Within PET-OMat-S (machine-learned potential), CsHg2AlTe4 in I222 is found to have an average volume per atom of 42.2 Å^3/atom.
orthorhombic IrNiPtSi3 in No. 25 was studied in RPA@r2SCAN (remark: doubtful: it includes the strain energy of another functional's geometry), where its E_form equals -0.28 eV atom⁻¹.
trigonal C2Ge2Ta3Ti in No. 156 was studied in r2SCAN, where its compression modulus equals 205 GPa.
Within HSE06+D3(BJ), cubic C4H6AuF6N2P in No. 205 (+2% [110] uniaxial strain) (remark: doubtful: the cells may differ in a second way, such as a distortion that only some of them made, so their differences needn't come from the stated change) is found to have a calculated energy band gap of 5.91 eV.
Within r2SCAN, cubic BCo3Sn in No. 221 (sheared by +2.25% between the [001] and [110] axes) is found to have an average distance from each atom to its closest neighbor of 2.070 Å, a shortest B–X distance (X in the first shell) of 1.915 Å and a longest B–neighbour distance in the first coordination sphere of 1.916 Å.
C15H10O2 in P-1 (at 1 GPa) was studied in HSE06+D3(BJ), where its lowest Γ-point phonon frequency excluding acoustic modes (imaginary reported as negative) equals 39.97 1/cm.
monoclinic Co2NiRhW2 in No. 5 was studied in PBEsol, where its density of states N(E) averaged over approximately E_F ± 0.2 eV equals 1.057 states/eV per atom.
Within rVV10, monoclinic Cl4H2Si2 in No. 14 (+1.5% [001] uniaxial strain) is found to have an average volume per atom of 22.4 Å^3/atom.
hexagonal CrS in No. 194 (+2.4% (0001) biaxial strain) was studied in HSE06, where its net spin moment equals 0.00 Bohr magnetons per atom.
Within r2SCAN, CaCu3PdZn2 in Fmm2 is found to have a cell length a of 5.003 Å, a unit cell dimension b of 9.278 Å, a c of 9.129 Å, a theoretical density of 7.333 g/cm^3, an average distance from each atom to its closest neighbor of 2.538 Å and a shortest Pd–X distance (X in the first shell) of 2.554 Å.
Within r2SCAN+D3(BJ), hexagonal Mo2Se6W in No. 187 (+3% (0001) biaxial strain) is found to have a CBM effective mass of 0.65 m₀.
rhombohedral AgAu2Cu2Ni3 in No. 160 was studied in HSE06 (remark: doubtful: it includes the strain energy of another functional's geometry), where its E_form equals 0.18 eV atom⁻¹.
Within HSE06, TlPdF3 in Pm-3m is found to have a calculated energy band gap of 0.00 eV.
ReW3S4Se4 in Imm2 was studied in rVV10, where its average volume per atom equals 20.0 Å^3/atom.
Within MS2, D03 Fe3Ge is found to have a net spin moment of 1.49 Bohr magnetons per atom. Experiment gives it a saturation moment per atom of 1.323 μB (saturation magnetisation).
orthorhombic AgMnSe4Sn in No. 74 was studied in HSE06 (remark: doubtful), where its E_form equals -0.47 eV atom⁻¹.
Within EV93, monoclinic ordered ZnSiSb0.5P0.5As in No. 5 is found to have a calculated lowest direct bandgap of 1.159 eV.
C15 Pt2Pu was studied in SevenNet-0 (machine-learned potential), where its average volume per atom equals 18.7 Å^3/atom. As measured, it has a volume of 18.53 Å³/atom (diffraction).
tetragonal ordered InAs0.25Sb0.75 in No. 121 was studied in AM05, where its E_form equals -0.14 eV atom⁻¹.
Within PBEsol, tetragonal Co3Cu3Fe2 in No. 115 (+2% [110] uniaxial strain) is found to have a calculated energy band gap of 0.00 eV.
Within PET-OMAD-S (machine-learned potential), trigonal Cd4HgTe6Zn in No. 156 is found to have an E_form of -0.33 eV atom⁻¹.
Within r2SCAN, BaIn6Sn2 in P4/mmm is found to have a theoretical density of 6.642 g/cm^3, an average distance from each atom to its closest neighbor of 3.180 Å and an average distance from the Sn site to its 5 nearest neighbors of 3.057 Å.
tetragonal Pt3Zr5 in No. 115 was studied in PET-MAD-S 1.6 (machine-learned potential), where its average volume per atom equals 19.2 Å^3/atom.
Mn4Ni5 in I4/mmm was studied in PET-OMat-S (machine-learned potential) (remark: not the ground state), where its lowest Γ-point phonon frequency excluding acoustic modes (imaginary reported as negative) equals 113.2 1/cm.